Calculated properties

vdW-DF run on D022 VAl3, (100) slab, t_film = 9.4 Å (remark: doubtful: it includes the strain energy of another functional's geometry) finished: surface energy γ = 1.82 J/m^2
PBE run on Fe2CoNi (Pmmm), (110) surface, 4.1 Å film finished: net spin moment = 2.05 Bohr magnetons per atom
MACE-MPA-0 (machine-learned potential) run on ordered InP0.5As0.25Sb0.25 (R3m, #160), Ge(In) center (next to 3 P and 1 Sb), site fraction 1/16 finished: ΔE_sub = 1.05 eV
MS2 run on ordered Si0.5Ge0.5 (C2/m, #12) finished: computed maximum bandgap in the neighbourhood of the Fermi energy = 0.850 eV, computed electronic gap between occupied and empty levels = 0.850 eV; vs observed: Si0.5Ge0.5 (alloy, amorphous): optical gap = 1.45 eV (film, hydrogenated a-Si,Ge:H, about 50 at.% Ge, glow discharge, Tauc plot)
PBEsol run on Li6SbBi (R-3m), neutral Li vacancy (next to 1 Bi, 10 Li and 3 Sb), under -0.5% of biaxial strain in the (0001) plane ({111} on the underlying cubic axes), 32-atom cell finished: mean radial displacement of the defect's first coordination shell (positive outward) = -0.170 Å, maximum change in position of a host atom = 0.906 Å
r2SCAN run on ordered TiGe0.5Si0.5O4 (C2, #5), Vac(O)^× center (site 1 of 4), 24-atom cell, μ_i = μ_i(pure element) finished: defect formation enthalpy ΔH_f = 3.87 eV
PBEsol run on Ge (Ia-3, #206), (110) slab, hydrogen-terminated film, 4.9 Å thick finished: ionization potential (IP) = 4.83 eV
PBE run on Cd3In (R-3m, #166) finished: average DOS within approximately ±0.2 eV of the Fermi level = 0.378 states/eV per atom, ⟨v_F⟩ = 10.27 10⁵ m/s
PBEsol run on Fe5CoNi2 (Cmm2, #35) finished: a = 2.924 Å, unit-cell parameter b = 3.847 Å, lattice parameter c = 15.42 Å, ρ = 8.722 g cm⁻³, mean nearest-neighbour (NN) spacing = 2.407 Å, minimum atomic pair distance r_min = 2.398 Å
PBE run on InGaO3 (Pna21, #33) finished: ρ = 6.955 g cm⁻³, mean nearest-neighbour (NN) spacing = 2.024 Å, a = 5.419 Å, unit-cell parameter b = 5.305 Å, lattice parameter c = 7.724 Å, average distance from In to its 6 nearest neighbors = 2.234 Å
PBE run on calcite-type InBO3 finished: a = 4.896 Å, lattice parameter c = 15.74 Å, ρ = 5.294 g cm⁻³, mean nearest-neighbour (NN) spacing = 1.550 Å, average distance from B to its 3 nearest neighbors = 1.387 Å; vs observed: a = 4.822, c = 15.438 Å (296 K, diffraction)
PBE run on Ca3BN3 (P4/mmm, #123), Vac(Ca)^× center (6-fold site), supercell size: 28 atoms (remark: doubtful: the moment doesn't fit the electron count, so bands are partly filled on this k-mesh) finished: net spin magnetisation per cell = 0.667 Bohr magnetons, largest atomic spin magnetic moment = 0.102 Bohr magnetons